We ran HSE06 on BaSnS3 [R-3c] and found that its lowest optical phonon frequency at Γ (imaginary shown as negative) is -26.44 cm-1.
When cubic SrHg [Pm-3m] is calculated with PET-OMAD-S (machine-learned potential), the mean atomic volume is 30 Å³/atom. When SrHg (Pm-3m) is measured, the volume is 30.16 Å³/atom (diffraction).
When hexagonal ScHfO2 [P63/mmc] is calculated with LDA, the heat of formation is -3.0 eV/atom.
When orthorhombic Y2AlN3 [Immm] is calculated with r²SCAN, the mean atomic volume is 13 Å³/atom.
We ran r²SCAN+D4 on tetragonal InBSb2 [P-4m2] (-1% [100] uniaxial strain) and found that its mean atomic volume is 25 Å³/atom.
We ran r²SCAN on monoclinic Sr6AgN [C2/m] and found that its mean atomic volume is 40 Å³/atom.
When rhombohedral In4Al3N7 [R3m] is calculated with r²SCAN, the mean atomic volume is 13 Å³/atom.
We ran RPA@r²SCAN on trigonal Sr3S2Se [P-3m1] (remark: doubtful: it includes the strain energy of another functional's geometry) and found that its heat of formation is -2.5 eV/atom.